{"compound": "cesium metaniobate", "space_group": "R3m, #160", "method": "PET-OMat-S (machine-learned potential)", "cell volume per atom [Å³/atom]": 16.1, "experimental value": "CsNbO3 (P21/c): volume 18.67 Å³/atom (diffraction)"}